DFT results

## sodium bismuth sulfide (NaBiS$_2$) (R$\bar{3}$m)
r²SCAN+rVV10 results
calculated lowest direct bandgap: 1.91 eV
expt.: NaBiS2 (alloy, Fm-3m): band gap 1.4 eV (nanostructure, optical absorption)

## CsGaSb2 (P42/mnm)
hybrid DFT (HSE06) results
calculated lowest direct bandgap: 1.84 eV
calculated E$_{gap}$ with SO coupling: 1.61 eV

## VInO$_4$-V
hybrid DFT (HSE06) results
calculated lowest direct bandgap: 3.04 eV
calculated E$_{gap}$ with SO coupling: 3.04 eV

## Ca3(PO4)2 (P-1)
hybrid DFT (HSE06) results
calculated lowest direct bandgap: 7.11 eV

## lead tin oxide (PbSn$_2$O$_6$) (P4$_2$/mnm)
hybrid DFT (HSE06) results
calculated lowest direct bandgap: 1.69 eV
calculated E$_{gap}$ with SO coupling: 1.71 eV

## bismuth zinc chloride (Bi$_2$ZnCl$_4$) (R$\bar{3}$c)
hybrid DFT (HSE06) results
calculated lowest direct bandgap: 2.05 eV
calculated E$_{gap}$ with SO coupling: 1.56 eV

## CaCu$_2$B$_2$O$_6$ (I$\bar{4}$2m)
hybrid DFT (HSE06) results
calculated lowest direct bandgap: 4.03 eV

## silver aluminum telluride (AgAlTe$_2$) (I$\bar{4}$2d)
HSE06+D3 results
calculated lowest direct bandgap: 2.31 eV
calculated E$_{gap}$ with SO coupling: 2.11 eV
crystallographic density D$_x$: 5.54 g/cm^3
formation energy ΔE$_{cp}$ relative to the most competing phases: -28 meV/atom
expt.: band gap 2.35 eV (chalcopyrite), band gap 2.2 eV (chalcopyrite)

## cesium bismuth indium sulfide (Cs$_2$BiInS$_4$) (P2/c)
hybrid DFT (HSE06) results
calculated lowest direct bandgap: 2.83 eV
calculated E$_{gap}$ with SO coupling: 2.09 eV

## LaBaLiTeO$_6$ (R3)
DFT (r2SCAN) results
calculated lowest direct bandgap: 4.24 eV

## CdHgSi$_2$As$_4$ (P222$_1$)
hybrid DFT (HSE06) results
calculated lowest direct bandgap: 0.94 eV

## Zn3MoN4 (I-42m)
hybrid DFT (HSE06) results
calculated lowest direct bandgap: 3.03 eV
calculated E$_{gap}$ with SO coupling: 2.88 eV
crystallographic density D$_x$: 5.95 g/cm^3
formation energy ΔE$_{cp}$ relative to the most competing phases: 16 meV/atom

## lanthanum indium telluride (LaInTe$_2$) (R$\bar{3}$m)
hybrid DFT (HSE06) results
calculated lowest direct bandgap: 1.56 eV
calculated E$_{gap}$ with SO coupling: 0.52 eV

## Li2MgSiTe4 (I-4)
hybrid DFT (HSE06) results
calculated lowest direct bandgap: 2.66 eV
calculated E$_{gap}$ with SO coupling: 2.29 eV

## LuTiO3 (Cc)
hybrid DFT (HSE06) results
calculated lowest direct bandgap: 1.30 eV

## strontium tungsten oxide (Sr$_7$W$_5$O$_{22}$) (P$\bar{1}$)
hybrid DFT (HSE06) results
calculated lowest direct bandgap: 4.21 eV
crystallographic density D$_x$: 5.79 g/cm^3